First-principles data

WMoS4 (space group P-6m2), +1% uniaxial strain along [11-20] by PBE0 -> computed Eg^dir 2.817 eV [observed: unstrained Mo0.5W0.5S2 (alloy, 2H, P63/mmc): smallest direct gap = 1.94 eV (80 K, reflectance spectroscopy)]
face-centered cubic Au, at a pressure of 8 GPa by DFT (PBE) -> DOS near EF (about ±0.2 eV) 0.281 states/eV per atom, average band velocity magnitude at EF 13.53 10⁵ m/s
Hf3WSi2 (space group C2, No. 5) by PET-MAD-S 1.6 (machine-learned potential) -> GH 99.34 GPa, VRH Young's modulus 245.5 GPa, Poisson's ratio from the Hill-averaged bulk and shear moduli 0.235, polycrystalline P-wave velocity 4.801 km s⁻¹, transverse wave speed cT in a polycrystalline solid 2.824 km s⁻¹, Debye characteristic temperature from elastic data 360.8 K
NbAl2 (space group P6/mmm, No. 191) by DFT (PBEsol) -> Debye characteristic temperature from elastic data 465.4 K
ZnCdSeTe (space group Pmm2), +2% uniaxial strain along [010], other dimensions held by Stillinger-Weber (force field) -> strain energy 2.985 meV atom⁻¹, uniaxial stress (+ tensile, − compressive) 1.712 GPa
W3Mn3B4 (space group Amm2, No. 38) by LAK -> total magnetic moment per atom 0.73 μB/atom
CdSnO3 (space group R32, No. 155), under biaxial strain of -3% in the (11-20) plane by DFT (PBE) -> lattice constant a 5.546 Å, unit-cell parameter c 14.14 Å, density ρ 7.175 g/cm³, avg. NN distance rNN 2.102 Å, minimum first-shell coordination distance d_min of Cd 2.184 Å, d_max from Cd to its first coordination shell 2.215 Å [observed: unstrained CdSnO3 (perovskite type, Pnma): density = 7.615 g/cm³ (X-ray cell volume)]
Ba5Fe4CO13 (space group Pm, No. 6) by PBE+U -> total magnetic moment per atom 0.00 μB/atom